Simulation summary

formula  space group  case  lab value  functional  remark  result
tetragonal BiOCl  P4/nmm  -  -  PBE+D3(BJ)  -  static dielectric constant ε<sub>0</sub> 40.0
Ni<sub>3</sub>Pt<sub>4</sub>Pd  No. 99  -  -  r2SCAN  -  magnetic moment 0.52 μB per atom
MoB<sub>2</sub>  No. 194  -  MoB2 (phase not stated): density 7.78 g/cm³ (X-ray density)  r2SCAN  -  calculated density 7.117 g cm⁻³; average nearest-neighbour interatomic distance 1.936 Å; lattice parameter a 3.015 Å; c 13.94 Å; mean Mo-site bond distance (CN = 10) 2.340 Å
NbTiCN  No. 156  -  -  PBE  -  cell volume per atom 10.9 A^3/atom
Al<sub>2</sub>CuTi<sub>3</sub>  No. 10  +4.5% shear strain between [001] and [010]  -  PBEsol  -  computed bandgap 0.00 eV
Ge2Sb2Se5  Cm  -  -  r2SCAN  -  calculated density 5.417 g cm⁻³; average nearest-neighbour interatomic distance 2.621 Å; lattice parameter a 12.74 Å; length of lattice vector b 5.706 Å; c 8.974 Å; lattice angle β of the conventional cell 132.6 deg
Ni<sub>9</sub>Fe<sub>2</sub>Mn  No. 65  -  -  PBE  doubtful: it includes the strain energy of another functional's geometry  ΔH<sub>f</sub> -0.11 eV atom⁻¹
Sn<sub>4</sub>KP<sub>3</sub>O<sub>12</sub>  No. 161  +2.4% biaxial strain in the (0001) plane, other dimensions held  -  PBE  doubtful: the cells may differ in a second way, such as a distortion that only some of them made, so their differences needn't come from the stated change  average nearest-neighbour interatomic distance 1.747 Å; shortest O nearest-neighbour distance 1.557 Å; maximum first-shell bond length around oxygen 1.557 Å
In2GaP2As  Imm2  -  -  MACE-MPA-0 (machine-learned potential)  -  K<sub>0</sub> 67 GPa
Ca5Ga2As6  Pbam  at 2 GPa  Ca5Ga2As6 (Pbam) at ambient pressure: volume 23.90 Å³/atom (diffraction)  r2SCAN  -  cell volume per atom 23.2 A^3/atom
Li<sub>2</sub>O  No. 224  -  Li2O (Fm-3m): volume 8.18 Å³/atom (diffraction)  PBEsol  -  cell volume per atom 11.8 A^3/atom
Si<sub>2</sub>CGe  No. 8  +1.2% shear strain between [010] and [001]  -  PBEsol  -  density of states within about 0.2 eV of the Fermi energy 0.135 states/eV per atom; strain energy 0.493 meV atom⁻¹; τ 0.872 GPa
Ni3Cu3Al2  P-4m2  -1% biaxial strain in the (110) plane  -  EAM (force field)  -  cell volume per atom 12.5 A^3/atom
MgHgAl4O8  F-43m  -  -  PBEsol  -  shear modulus (VRH average) 72.56 GPa; E<sub>VRH</sub> 192.7 GPa; elastic modulus C<sub>11</sub> 248.2 GPa; elastic modulus C<sub>12</sub> 155.4 GPa; elastic modulus C<sub>44</sub> 97.96 GPa
MnLi<sub>2</sub>Cl<sub>4</sub>  No. 69  -1.5% biaxial strain in the (001) plane  -  MACE-MPA-0 (machine-learned potential)  -  strain energy 1.915 meV atom⁻¹; mean in-plane stress (negative in compression) -1.026 GPa
15R-SiC  No. 160  +0.5% biaxial strain in the (0001) plane  unstrained SiC (15R, R3m): highest zone-centre phonon 965 cm⁻¹ (Raman)  PBEsol  without LO-TO splitting  highest optical phonon frequency at Γ 918 cm^-1
La2Sc2InN5  C2/m  on the lattice of Y2Sc2InN5  -  LDA  -  average nearest-neighbour interatomic distance 2.217 Å; mean La-site bond distance (CN = 6) 2.428 Å
CdHg5Te6  C2  +1% biaxial strain in the (001) plane  -  LDA  -  cell volume per atom 29.4 A^3/atom
PdIn  Pm-3m  -  -  PBEsol  -  cell volume per atom 17.1 A^3/atom
Sr2Cu3O4Br2  I4/mmm  -0.5% uniaxial strain along [001]  -  SevenNet-l3i5 (machine-learned potential)  -  strain energy 0.049 meV atom⁻¹; uniaxial stress (+ tensile, − compressive) -0.166 GPa
VTaSc<sub>2</sub>O<sub>8</sub>  No. 82  -1.5% biaxial strain in the (001) plane  -  PBEsol  -  computed bandgap 2.42 eV
ScGaAl4N6  Cm  -  -  PET-MAD-S 1.6 (machine-learned potential)  -  ΔH<sub>f</sub> -1.49 eV atom⁻¹
SnMgO<sub>2</sub>  No. 11  +1% uniaxial strain along [010]  -  revPBE+D3(BJ)  -  hole effective mass (harmonic mean over directions) 1.129 m_e; strain energy 0.210 meV atom⁻¹; uniaxial stress (+ tensile, − compressive) 0.538 GPa
Mo<sub>3</sub>S<sub>4</sub>Se<sub>2</sub>  -  nanosheet, +1% biaxial strain in its plane  -  SevenNet-0 (machine-learned potential)  -  min. optical phonon freq. at Γ (imag. as negative) 72.82 cm^-1